Simulation summary

formula	symmetry	system	functional	mean atomic volume [Å^3/atom]	experiment
BaMg2Si2O7	C2/c, monoclinic	+3% biaxial strain in the (001) plane	DFT-r2SCAN	13.7	unstrained BaMg2Si2O7 (C2/c): volume = 13.19 Å³/atom (diffraction)
Sc3AlO	Pm-3m	+3% biaxial strain in the (111) plane	DFT-r2SCAN	17.6	-
IrSn	R-3m	-	PET-OMAD-S (machine-learned potential)	17.5	IrSn (P63/mmc): volume = 19.05 Å³/atom (diffraction)
SrCF	C2/m, monoclinic	-1.5% biaxial strain in the (001) plane	PET-MAD-S 1.6 (machine-learned potential)	17.4	-